First-principles data

According to LDA, the (11-20) facet of CaSiGe [R3m, No. 160] (film thickness 7.8 Å) (remark: doubtful: it includes the strain energy of another functional's geometry) has a surface energy of 1.07 J/m2.
At the PBE+D3(BJ) level, ordered In0.5Ga1.5O3 [R3, No. 146] (remark: doubtful: it includes the strain energy of another functional's geometry) shows an enthalpy of formation of -1.77 eV atom⁻¹.
At the r2SCAN level, the (100) facet of α-Co2Si (film thickness 7.2 Å) shows a magnetization M of 0.74 μ_B/atom.
At the PBE level, the (001) surface of MgPb [C2/m] (21.4 Å film) shows a mean nearest-neighbor separation of 3.173 Å, a height difference between the highest and lowest nuclei in the film of 19.18 Å and a shortest interatomic distance d_min of 3.160 Å.
According to PET-OMAD-S (machine-learned potential), In2GaAlSb3As [Pm, No. 6] has an enthalpy of formation of -0.11 eV atom⁻¹.
At the LDA level, the (11-20) facet of GaBP2 [P3m1, No. 156] (film thickness 5.2 Å) shows a CBM depth below vacuum of 5.41 eV.
According to PBEsol, HfNb2Mo3N6 [P-62m] has an enthalpy of formation of -0.96 eV atom⁻¹.
At the PBE+rVV10L level, a neutral Ga vacancy (site 2 of 2) in InGa2AlSb4 [Pmm2] (under -1.6% of biaxial strain in the (001) plane ({001} on the underlying tetragonal axes), 32-atom cell, from the pure elements) (remark: doubtful: it includes the strain energy of another functional's geometry) shows a formation enthalpy of 1.44 eV.
At the PBEsol level, a neutral missing magnesium atom (V_Mg) in wurtzite MgO (48-atom supercell, O-rich conditions) shows a formation enthalpy of 3.54 eV.
At the PBE level, the (001) facet of FeTi2S2Se2 [C2/m, No. 12] (film thickness 10.5 Å) (remark: doubtful) shows an average DOS within approximately ±0.2 eV of the Fermi level of 0.523 states/eV per atom.
According to PBEsol, the (100) facet of Y2Pd2Pb [P4/mbm, No. 127] (film thickness 7.7 Å) (remark: doubtful) has an average DOS within approximately ±0.2 eV of the Fermi level of 0.674 states/eV per atom.
At the r2SCAN level, the (11-20) facet of hexagonal NiS (film thickness 6.8 Å) (remark: doubtful: it includes the strain energy of another functional's geometry) shows a surface energy of 0.28 J/m2.
At the LDA level, the (100) facet of γ-CuTi-type TiAg (film thickness 5.7 Å) (remark: doubtful: it includes the strain energy of another functional's geometry) shows a surface energy of 2.03 J/m2.
According to PBE, the (100) surface of YIrCoSi2 [I-4m2] (7.9 Å film) has a mean nearest-neighbor separation of 2.446 Å, a height difference between the highest and lowest nuclei in the film of 6.253 Å and a shortest interatomic distance d_min of 2.279 Å.
At the PBEsol level, MgTe [F-43m, No. 216] shows an a-axis lattice constant of 6.436 Å, a crystallographic density D_x of 3.785 g cm⁻³, a mean nearest-neighbor separation of 2.787 Å and an average distance d_avg from Mg to the 4 nearest atoms of 2.787 Å. In experiments on it, a = 6.42 Å (zincblende). In experiments on MgTe (wurtzite, P63mc), the density is 3.85 g/cm³.
According to HSE06, zinc-blende SiGe [F-43m] has a theoretical band gap of 1.17 eV. In the lab, Si0.5Ge0.5 (alloy, amorphous) shows an optical gap of 1.43 eV (film, hydrogenated a-Si,Ge:H, about 50 at.% Ge, magnetron sputtered, Tauc plot).
According to optB88-vdW, HfPt2Se2S3Te [Cm, No. 8] has a formation energy referenced to the Cm phases of HfPt2Se5Te and HfPt2S5Te of -8.931 meV atom⁻¹.
At the revPBE level, the (110) facet of fluorite-type NiSi2 (film thickness 17.3 Å) shows an average DOS within approximately ±0.2 eV of the Fermi level of 0.297 states/eV per atom.
According to MACE-MPA-0+D3(BJ) (machine-learned potential), the (11-20) facet of wurtzite InN (film thickness 5.4 Å) has a surface energy of 1.68 J/m2.
At the PBEsol level, hafnium-site tungsten (W_Hf) (site 2 of 3) in Hf5Zr [P-6m2, No. 187] (substituted fraction x = 1/20) shows a ΔE_sub of 1.37 eV.
At the PW91 level, the (100) facet of PtPdSi [I-4m2, No. 119] (film thickness 6.1 Å) shows a work function Φ of 4.87 eV.
At the PBE level, a sheet of As2S3 shows a theoretical largest eigenvalue gap in the neighborhood of the Fermi level of 1.949 eV and a theoretical E_LUMO − E_HOMO of 1.949 eV.
According to SevenNet-0 (machine-learned potential), wurtzite CdTe [P63mc, No. 186] has a volume of 36.4 Å³/atom. Measurements on CdTe (F-43m) find a volume of 34.01 Å³/atom (diffraction).
At the EAM (force field) level, Ni2Al5 [C2/m, No. 12] (remark: doubtful: it relaxed to a cell whose proportions differ from the given one's by over 8%) shows a volume of 13.6 Å³/atom.